Formula & Space group & System & Functional & Remark & Result & observed \\
\hline
Au6Pd2Sc3Hf & #107 & - & PET-OMat-S (machine-learned potential) & - & enthalpy of formation -0.81 eV atom⁻¹ & - \\
CH5NO2 & Pc & at 3 GPa & PBEsol+D3(BJ) & - & calculated lowest direct band-gap energy E_dir 4.147 eV & - \\
perovskite RuYO3 & - & biaxially strained by +1.6% in the (010) plane & HSE06 hybrid DFT & doubtful & calculated band gap 1.44 eV & unstrained RuYO3 (Pnma): band gap = 0.07 eV (temperature dependence of resistivity) \\
Pd3Rb2Se4 & #69 & - & HISS & - & electron effective mass 0.63 mₑ & - \\
alpha-titanium & - & biaxially strained by +2.4% in the (10-10) plane & LDA (VWN) & - & electronic DOS in a window of about ±0.2 eV centered on the Fermi energy 1.290 states/eV per atom; Fermi velocity averaged over the Fermi surface 2.485 10⁵ m/s & - \\
Ni2AgSn & P63/mmc & - & r2SCAN meta-GGA & - & phonon-limited in-plane resistivity ρab at 300 K 8.399 μΩ-cm; phonon-limited resistivity along the c axis at 300 K 13.82 μΩ-cm; EPC constant λ 0.323; mean free path of electrons at 300 K 9.052 nm & - \\
Al7Ni & #225 & using the TiAl7 cell parameters & r2SCAN meta-GGA & - & mean nearest-neighbour distance 2.821 Å; mean bond length between the Ni site and its 12 nearest neighbours 2.821 Å & - \\
ordered PbCdS1.5Te0.5 & #6 & uniaxially strained by +3% along [010] & r2SCAN meta-GGA & - & lattice constant a 7.329 Å; lattice constant b 4.427 Å; c lattice constant 7.564 Å; volumetric mass density 5.843 g/cm3; mean nearest-neighbour distance 2.629 Å; shortest Pb–neighbor distance in the first coordination shell 2.755 Å & - \\
CuCa2B & #160 & - & DFT (PBEsol) & doubtful & Fermi velocity averaged over the Fermi surface 3.123 10⁵ m/s; ρ0λ along c 35.01 10⁻¹⁶ Ω m² & - \\
ordered Cs0.5Rb0.5CdP & #99 & biaxially strained by -1.6% in the (001) plane & DFT (PBEsol) & - & V/N 27.4 Å3/atom & - \\
BaCaW2S8 & I-4 & - & DSH & - & calculated band gap 2.46 eV & - \\
zinc-blende beryllium selenide & - & applied [001]–[110] shear of +1.5% & r2SCAN meta-GGA & - & lowest optical phonon frequency at Γ (imaginary shown as negative) 487.4 1/cm; directionally averaged lattice thermal conductivity κL at 300 K 101.8 W m-1 K-1; isotropic average of the lattice thermal conductivity tensor at 300 K in the absence of isotopic disorder 245.5 W m-1 K-1 & - \\
CaC2-type barium dioxide & - & applied [001]–[110] shear of +4.5% & DSH & doubtful: differences from other cells or methods may come from unequal k-meshes, smearings or other settings & calculated band gap 5.46 eV & - \\
ZnN6 & P21/c & -1% biaxial strain in the (001) plane & r2SCAN+D3(BJ)-ATM & - & calculated lowest direct band-gap energy E_dir 4.289 eV & - \\
ScCuSi & P63/mmc & - & rSCAN & - & electronic DOS in a window of about ±0.2 eV centered on the Fermi energy 0.388 states/eV per atom & - \\
InScO3 & R32 & - & DFT-LDA & - & hole effective mass (harmonic mean over directions) 1.409 mₑ & - \\
Cs3TeO4H & #215 & - & AM05 & - & V/N 27.6 Å3/atom & - \\
Sn4Si5Ge & Imm2 & - & DFT (PBEsol) & - & calculated Vickers hardness (empirical relation) 5.558 GPa; longitudinal wave speed cL in a polycrystal 5.034 km s⁻¹; S-wave velocity of the polycrystalline material 2.874 km s⁻¹; elastic-constant Debye temperature TD 322.5 K & - \\
Sn2Zn2HgTe5 & #44 & - & HISS & doubtful: it relaxed to a cell whose proportions differ from the given one's by over 8% & calculated band gap 0.00 eV & - \\
ordered Mg0.4Cd0.6Se0.4S0.6 & #8 & - & PET-OMat-S (machine-learned potential) & - & G_VRH 17.15 GPa; Young's modulus (Voigt–Reuss–Hill average) 46.13 GPa; highest Γ-point phonon frequency of the simulation cell 325.7 1/cm; excess enthalpy over a mechanical mixture of Cm Mg2Cd3Se5 and Cm Mg2Cd3S5 3.342 meV atom⁻¹; Poisson's ratio (Voigt–Reuss–Hill average) 0.345; longitudinal wave speed cL in a polycrystal 4.235 km s⁻¹ & - \\
RuVHf2 & #123 & - & HISS & not the ground state & calculated band gap 0.00 eV & - \\
Zr2InN & P63/mmc & - & r2SCAN meta-GGA & - & lattice constant a 3.292 Å; c lattice constant 14.90 Å; volumetric mass density 7.395 g/cm3; mean nearest-neighbour distance 2.486 Å; shortest In–neighbor distance in the first coordination shell 3.120 Å; longest In–neighbour distance in the first coordination sphere 3.292 Å & a = 3.27, c = 14.83 Å (MAX phase), density = 7.53 g/cm³ (theoretical density from lattice parameters) \\
RhCa2N2 & #139 & - & HSE06 hybrid DFT & - & calculated band gap 0.00 eV & - \\
HfNb2C2 & Immm & - & PET-MAD-S 1.6 (machine-learned potential) & - & lowest optical phonon frequency at Γ (imaginary shown as negative) 139.3 1/cm & - \\
CaZnAs & C2/m & - & N12 & - & calculated band gap 0.39 eV & - \\
W2Y2Se9 & #2 & - & r2SCAN meta-GGA & - & calculated band gap 0.35 eV & - \\
Cs2GeP2 & #72 & (100)-plane biaxial strain: -3.6%, cell clamped out of plane & HSE06 hybrid DFT & - & mean nearest-neighbour distance 2.783 Å; shortest Ge–neighbor distance in the first coordination shell 2.336 Å; longest Ge–neighbour distance in the first coordination sphere 2.336 Å & - \\
ordered AgScS0.5Se1.5 & #5 & - & HSE06 hybrid DFT & - & highest Γ-point phonon frequency of the simulation cell 342.8 1/cm & - \\
Li2SrO2 & #141 & - & DSH & - & calculated band gap 6.40 eV & - \\
Ag5Nb & #123 & - & HISS & - & bulk modulus K 107 GPa & - \\
AgSrBr6 & #2 & - & DFT-LDA & - & enthalpy of formation -1.41 eV atom⁻¹ & - \\
AuCuRh8 & #83 & - & rMS-RPBEl & - & calculated band gap 0.00 eV & - \\